Calculated properties

Crystal	Symmetry	System	Method	Remark	Magnetic moment per atom [Bohr magnetons per atom]	observed
PbMn2F6	P-31m	spins alternating (11-20) planes	optB88-vdW	-	0.0	-
Ba3MnSb2O6	P-3m1	at 3 GPa	hybrid DFT (HSE06)	-	0.4	-
gamma-MnS	P63mc	spins up-down-up-down	rev-vdW-DF2	-	0.0	-
Ni2SiO4 spinel	-	-1% uniaxial strain along [111]	DFT (r2SCAN)	-	0.6	-
Cd2FeHgTe4	Pmm2	+2.25% uniaxial strain along [010], other dimensions held	DFT-PBEsol	-	0.0	-
InNi5	P-62m	-	DFT (r2SCAN)	-	0.3	-
Mg2VO3	Immm	+1% uniaxial strain along [010]	DFT-PBEsol	-	0.0	-
NpIr2Si2	P4/nmm	+2.25% uniaxial strain along [001], other dimensions held	MS-PBEl	not the ground state	0.7	-
RuFe2AlC	P4/mmm	-	DFT (r2SCAN)	-	0.8	-
Ti2Ir2Co2ZnGa	P-4m2	-	DFT-PBEsol	-	0.1	-
Mg2MnSe3	Imm2	spins up-up-down	DFT (r2SCAN)	-	0.3	-
FeCr2S4	Fd-3m	+1% uniaxial strain along [001]	DFT (r2SCAN)	-	0.3	unstrained FeCr2S4 (normal spinel, Fd-3m): saturation moment per atom 0.2686 μB (single crystal, 4.2 K, SQUID magnetometry)